SnSi4C5 (R3m) by DFT-PBE -> theoretical Eg (direct) 2.583 eV
MgCdHg2Te4 (Pmm2) by HSE06@PBE -> theoretical Eg (direct) 0.981 eV
kesterite ZnAg2SiSe4, -1% uniaxial strain parallel to [100] by PBE0@PBE -> theoretical Eg (direct) 2.433 eV
trigonal AgLi5Cl6 (P-3m1) by WC -> theoretical Eg (direct) 3.389 eV
cubic In4PAs3 (P-43m), uniaxial strain ∥ [111]: +1.6%, transverse dimensions constant by DFT-HSE06 -> theoretical Eg (direct) 0.303 eV
tetragonal BiNaTe2 (I41/amd), [110]–[001] shear strain: +6.75% by DFT-HSE06 (remark: doubtful: the cells may differ in a second way, such as a distortion that only some of them made, so their differences needn't come from the stated change) -> theoretical Eg (direct) 1.014 eV
orthorhombic GeZrO3 (Amm2) by DFT-PBE -> theoretical Eg (direct) 3.042 eV
orthorhombic GeSe (Pnma), same cell size and shape as GeS by r2SCAN+rVV10 -> theoretical Eg (direct) 0.370 eV [measured: unstrained GeSe (Pnma): smallest direct gap = 1.15 eV (single crystal, room-temperature absorption)]
WS2, 2D sheet, ε_biax = +0.75% in plane by revPBE -> theoretical Eg (direct) 1.698 eV
monoclinic AgLiF4 (P21/c), +4.5% uniaxial strain parallel to [100] by PBE0@PBE -> theoretical Eg (direct) 4.538 eV
orthorhombic KSbO3 (Pnma), (100)-plane biaxial strain: +1.2% by HSE06@PBE (remark: doubtful: a single step from semilocal orbitals may not be sound here) -> theoretical Eg (direct) 0.526 eV
zinc-blende MgS by DFT-HSE06 -> theoretical Eg (direct) 4.443 eV
cubic perovskite HfSrO3, at p = 6 GPa by DFT-PBE -> theoretical Eg (direct) 4.084 eV [measured: HfSrO3 (Pnma): band gap = 6.1 eV (film, spectroscopic ellipsometry)]
tetragonal Pt2Ti2SiGe (P-4m2), (001)-plane biaxial strain: +1.6% by GW (G0W0 from PBE) -> theoretical Eg (direct) 1.188 eV
trigonal Ga2B2N3P (P3m1) by HSE06@PBE -> theoretical Eg (direct) 1.801 eV
rhombohedral Hf2ZnMgO6 (R3) by HSE06@PBE -> theoretical Eg (direct) 6.408 eV
Ge3SiO8 (R-3) by mBJ -> theoretical Eg (direct) 3.227 eV
ScSbSe2Te, 2D sheet by DFT-HSE06 -> theoretical Eg (direct) 1.800 eV
tetragonal HgMgI4 (P-4m2) by LDA+SOC -> theoretical Eg (direct) 1.297 eV
rock-salt TlBr, +1.2% uniaxial strain parallel to [001] by DFT (LDA) -> theoretical Eg (direct) 1.785 eV [measured: unstrained TlBr (Pm-3m): smallest direct gap = 3.05 eV (optical)]
Cs2SnBrClI4 (I4mm), +3% biaxial strain in the (001) plane by DFT-PBE -> theoretical Eg (direct) 0.679 eV
ZrSiC2 (P63mc), at 6 GPa by DFT-PBE -> theoretical Eg (direct) 0.911 eV
trigonal Al3AsSb2 (P3m1), -3% (10-10) biaxial strain, out-of-plane dimension fixed by DFT-PBEsol -> theoretical Eg (direct) 0.386 eV
KTlAl2F8 (Cmmm), +1% biaxial strain in the (001) plane by DFT-PBEsol -> theoretical Eg (direct) 5.864 eV